C₄₀H₂₄S₂ [P1̄, #2], at 1 GPa by HSE06+D3(BJ) -> calculated band gap 1.12 eV [measured: C40H24S2 (P-1): optical gap 1.81 eV (film, UV-vis absorption onset)]
FeCoNi2 [I4/mmm], -2.4% biaxial strain in the (001) plane by r²SCAN -> strain perpendicular to the (001) plane 2.221 %
Hf₂ZrN [Cmmm, #65] by GGA-PBEsol -> polycrystalline transverse sound velocity 2.536 km/s, θD from the mean sound velocity 326.1 K
C₁₄H₁₂N₂O₄ [P1̄, #2] by HSE06+D3(BJ) (remark: doubtful: it includes the strain energy of another functional's geometry) -> ΔEf -0.27 eV/atom
hcp Al [P63/mmc], +0.8% uniaxial strain along [0001] by EAM (force field) -> energy difference ΔE with respect to the unstrained lattice 0.165 meV atom⁻¹, uniaxial stress (tension positive) 0.399 GPa
Ga₄N₃P [R3m, #160], at 2 GPa by r²SCAN -> ΔV/V0 -1.306 %
Sr2ZrPt3Sb4 [P-4m2] by LDA+SOC -> atomic volume 23.2 Å3/atom
TiMo₅Ge₂ [P4̄m2, #115], at 12 GPa by r²SCAN -> atomic volume 14.4 Å3/atom
MoPt₂ [Immm, #71], at 8 GPa by HSE06 -> atomic volume 14.5 Å3/atom [measured: MoPt2 (Immm) at ambient pressure: volume 14.77 Å³/atom (diffraction)]
Mn₂Nb₅ [I4/mmm, #139] by r²SCAN -> calculated band gap 0.00 eV
ordered Mg₁.₅Zn₀.₅PbS₂Se [P1, #1], +1.5% biaxial strain in the (001) plane, other dimensions held by r²SCAN -> me* 0.60 m₀
CsCl-type IrAl by SCAN (remark: doubtful) -> Fermi-surface average of vF 4.456 10⁵ m/s
CsUTiTe₅ [Pmma, #51] by HSE06 -> calculated band gap 0.00 eV
C₂H₄N₄ [Cc, #9] by PET-MAD-S 1.6+D3(BJ) (machine-learned potential) -> atomic volume 9.6 Å3/atom [measured: volume 10.35 Å³/atom (296 K, diffraction)]
TiS₃ (titanium trisulfide) [P2₁/m, #11], +4.5% shear strain between [010] and [001] by MACE-MPA-0+D3(BJ) (machine-learned potential) (remark: doubtful) -> energy difference ΔE with respect to the unstrained lattice 2.960 meV atom⁻¹, shearing stress (τ) 1.308 GPa
In₂Sn [Fm3̄m, #225] by PET-MAD-S 1.6 (machine-learned potential) -> atomic volume 31.0 Å3/atom
Mn₂Rh₃Ge [P6₃/mmc, #194] by r²SCAN (remark: not the ground state) -> polycrystalline transverse sound velocity 2.612 km/s, θD from the mean sound velocity 353.0 K
Sn5SSe3Te [I4mm], -2% uniaxial strain along [001] by PET-OMAD-S (machine-learned potential) -> atomic volume 26.5 Å3/atom
MnNi₃Ga₂ [P3̄m1, #164], spins parallel by AM05 -> magnetic moment 0.63 Bohr magnetons per atom
rock-salt gallium nitride, +1.5% biaxial strain in the (110) plane by N12 -> calculated band gap 0.54 eV [measured: unstrained GaN (phase not stated): band gap 3.4 eV (direct, approximate)]
NaLu₂NbO₆ [R3, #146], R3 order with 12% unlike pairs by GGA-PBEsol -> energy relative to the R3 ordering with 100% unlike pairs 124.7 meV atom⁻¹
Ba₂Hf₁₃O₂₂ [Cmce, #64], on the lattice of Ba2Ti13O22 by AM05 -> DOS within ~0.4 eV of EF 0.225 states/eV per atom
ZrMnGaC [P6̄m2, #187], on the lattice of TiMnGaC by GGA-PBEsol -> DOS within ~0.2 eV of EF 0.590 states/eV per atom, spin polarization near EF -20.66 %, maximum spin magnetic moment on a single atom 1.043 Bohr magnetons, spin-orbit-induced magnetic anisotropy energy (positive for an easy axis) -0.045 meV atom⁻¹, MAE density (easy axis if positive) -0.603 MJ/m³, orbital contribution to the magnetic moment of the most magnetic element 0.000 Bohr magnetons
Fe₂CoNiGe₈ [Immm, #71], -0.8% biaxial strain in the (010) plane by AM05 -> DOS within ~0.4 eV of EF 0.416 states/eV per atom, spin polarization near EF 14.20 %, maximum spin magnetic moment on a single atom 0.537 Bohr magnetons
Hf₄MoGa [P4/mcc, #124] by LDA -> DOS within ~0.4 eV of EF 0.973 states/eV per atom
Nb5V2 [I4/mmm], -3.6% biaxial strain in the (001) plane, other dimensions held by GGA-PBEsol (remark: doubtful: the average over energy may be far from the value at the Fermi level itself, and can even change the other way) -> DOS within ~0.2 eV of EF 1.367 states/eV per atom
ordered WS₀.₅SeTe₀.₅ [P3m1, #156], -0.8% biaxial strain in the (0001) plane by r2SCAN+D3(BJ) -> energy difference ΔE with respect to the unstrained lattice 2.032 meV atom⁻¹, direction-averaged in-plane stress σip (positive for tension) -1.917 GPa
ordered Ta₀.₂Nb₀.₈N [R3̄m, #166], at 6 GPa by LDA -> DOS within ~0.2 eV of EF 0.463 states/eV per atom
GdCoSn₂ [Cmmm, #65] by GGA-PBEsol -> atomic volume 21.5 Å3/atom
TiCrIr₆ [P4/mmm, #123] by SevenNet-l3i5 (machine-learned potential) (remark: without LO-TO splitting) -> ω_max(Γ) 252 cm-1
Zn₂Si [Fm3̄m, #225] by PET-OMAD-S (machine-learned potential) -> atomic volume 16.4 Å3/atom
Pd3P2O8 [P-1] by MACE-MPA-0 (machine-learned potential) -> bulk modulus K 43 GPa